Computed values

Formula	Space group	System	Theory	Volume [Å³ per atom]	lab value
C₁₂H₈N₂Te₄	P1̄, No. 2	-	rVV10	13.2	-
MnP-type IrSi	Pnma, No. 62	+0.5% biaxial strain in the (001) plane	PBEsol	14.1	unstrained IrSi (Pnma): volume = 13.99 Å³/atom (diffraction)
ζ-FeZn₁₃	-	-	LDA	12.8	volume = 14.66 Å³/atom (293 K, diffraction)
Pb4CdS3Se2	I4/mmm	+1.2% uniaxial strain along [001]	PBEsol	26.1	-